DFT results

DFT-r2SCAN predicts that Al2 As3 Ga1 (space group No. 44) has a volume per atom of 23 A^3/atom.

DFT-PBEsol gives corundum-type Ti2O3 a volume per atom of 10 A^3/atom. In the lab, it shows a volume of 10.44 Å³/atom (diffraction).

PET-OMat-S (machine-learned potential) gives Co6 Fe1 Pt1 (space group No. 225) a volume per atom of 12 A^3/atom.

PET-OMat-S (machine-learned potential) predicts that Al1 In1 N2 (space group No. 33) has a volume per atom of 13 A^3/atom.